DFT results

According to r²SCAN+rVV10, the (212) surface of tetragonal TiZnAl2 (P4/mmm) has a surface energy σ of 2.00 J m⁻². At the r²SCAN+U level, monoclinic Cu2VO3(AsO4) (Cc) (temperature: 300) (remark: without scattering by spins) shows a maximum directional κL at room temperature from the r2SCAN+U phonon Boltzmann transport equation of 1.43 W/m-K, an orientation-averaged κph at room temperature with all elements monoisotopic (Boltzmann transport, r2SCAN with a Hubbard U correction) of 1.14 W/m-K, a lattice thermal conductivity along the a axis at room temperature from the Boltzmann transport equation with r2SCAN+U of 0.81 W/m-K, a r2SCAN+U phonon thermal conductivity in the b direction at room temperature from the Boltzmann transport equation of 1.32 W/m-K and a c-axis lattice thermal conductivity at room temperature from the Boltzmann transport equation with r2SCAN+U of 1.43 W/m-K. At the r²SCAN+rVV10 level, monoclinic LaAsP4 (P21/m) shows a magnetic moment of 0.00 μB/atom. At the strained cells' stresses (r²SCAN+rVV10) level, tetragonal Tl2CdSnTe4 (I-42m) (temperature: 900, bands: hse06, carriers: holes, doping: 19) shows a longitudinal elastic stiffness given to AMSET of 46 GPa. According to r2SCAN meta-GGA, Li3Pd4 (I4/mmm) (spin-orbit: if heavy) has a ρ(300 K) for 8 nm × 8 nm wire (r2SCAN, SOC-corrected where applicable) of 11.3 μΩ-cm. At the r²SCAN+U level, Ba4Cu2O7 (P21/c) shows a bulk modulus B0 of 89 GPa. According to r2SCAN meta-GGA, the (010) surface of GaOF (Pmn21) has a surface energy σ of 0.58 J m⁻². At the r2SCAN meta-GGA level, monoclinic Li5YS4 (P2/m) shows a computed band gap of 2.90 eV. At the HSE06 hybrid DFT level, rhombohedral MgZrO3 (R-3) shows a computed smallest direct gap of 6.34 eV, a D_calc of 4.70 g/cm^3 and a formation energy with respect to competing phases of 65 meV/atom. At the r2SCAN meta-GGA level, wurtzite-stannite Cu2ZnGeS4 (Pmn21) shows a computed Kane parameter Ep for the transition across the lowest direct bandgap of 0.87 eV. According to r²SCAN+U, popovite (Cu5O2(AsO4)2) has a maximum zone-center phonon frequency without the nonanalytic correction of 836 1/cm. According to r²SCAN with independent particles and r²SCANh's gap, tetragonal LiMgBN2 (I-4m2) (gap: own, wavelength: 589, thickness: 500) has a polarization-dependent absorption edge shift of 0.08 eV, a linear absorption coefficient at a wavelength of 589 nm of 0.00 per μm, a theoretical maximum solar cell efficiency for a film 500 nm thick of 0.0 %, an ε∞ (IPA) of 3.04 and an Abbe coefficient of 35.5. At the r²SCAN+rVV10 level, Ag2MoO4 (Fd-3m) shows a computed band gap of 2.35 eV. As measured, it has an optical gap of 3.38 eV (the highest of five samples, the lowest being 3.30 eV, at an unstated temperature, by diffuse reflectance, on a powder). According to Boltzmann equation in r²SCAN+rVV10, orthorhombic Cu2CdSnTe2Se2 (Fmm2) has an off-diagonal share of the lattice thermal conductivity at room temperature from r2SCAN Boltzmann transport of 2.38 % and a mean phonon Γ/ω at room temperature (r2SCAN BTE) of 3.14 %. At the anisotropic Eliashberg theory in r²SCAN level, rhombohedral ordered Hf0.8Zr0.2N (R3m) shows an anisotropic Eliashberg Tc (r2SCAN) of 20.7 K. At the Boltzmann equation in r²SCAN+rVV10, with Sr's mass set to 118.7 level, Sr2P2Se6 (P21/c) (temperature: 300, mass of: Sr, mass: 118.7) shows a share of κ_lat due to interband phonon tunnelling at room temperature (r2SCAN, Boltzmann equation, mass substitution on one element) of 10.15 %, a four-phonon contribution to the total scattering rate of heat-carrying phonons at room temperature with one element's mass modified (BTE, r2SCAN) of 7.6 %, a Λ50 at room temperature (phonon BTE, r2SCAN, mass of one element changed) of 28.8 nm, a κph,a (300 K, r2SCAN BTE, modified mass for one atomic species) of 1.18 W/m-K, a r2SCAN lattice thermal conductivity κ_lat in the b direction at room temperature from the Boltzmann transport equation with one element's mass altered of 1.13 W/m-K and a κL along c at room temperature (r2SCAN BTE, mass of one atomic species changed) of 1.45 W/m-K. According to r2SCAN meta-GGA, the (112) surface of tetragonal Ti6ON2 (P42/mnm) has a surface energy σ of 2.46 J m⁻². According to r²SCAN+U+rVV10, tetragonal CrVO5 (P4/n) has a maximum local magnetic moment of 0.56 μB, a saturation magnetisation μ_0M_s of 0.00 T and an energy gain of the FM state over the most stable alternative spin configuration of -22 meV per magnetic atom. At the HSE06+D3 level, orthorhombic GaAsS3 (Cmc21) shows a computed band gap of 1.31 eV. At the rev-vdW-DF2 level, CuBSeS (Cc) shows a magnetic moment of 0.00 μB/atom. At the r2SCAN meta-GGA level, Zr5Si3N (P63/mcm) shows a mean atomic volume of 16.9 Å^3/atom. According to Boltzmann equation in r²SCAN, tetragonal ordered AgGa0.5Al0.5S2 (I-4) has an off-diagonal share of the lattice thermal conductivity at room temperature from r2SCAN Boltzmann transport of 12.89 %, an anisotropy factor κ_lat(max)/κ_lat(min) at room temperature from the BTE with the r2SCAN meta-GGA of 1.28, a smallest eigenvalue of the κL tensor at room temperature (r2SCAN-BTE) of 0.82 W/m-K, a mean phonon Γ/ω at room temperature (r2SCAN BTE) of 3.79 % and an orientationally averaged κ_lat at room temperature from r2SCAN of 0.965 W/m-K. According to r2SCAN meta-GGA, the (11-22) surface of AlB2-type YB2 (P6/mmm) has a surface energy σ of 1.99 J m⁻². At the r²SCAN+U level, monoclinic NiV2O6 (C2/c) shows a D_calc of 3.61 g/cm^3 and a formation energy with respect to competing phases of 1 meV/atom.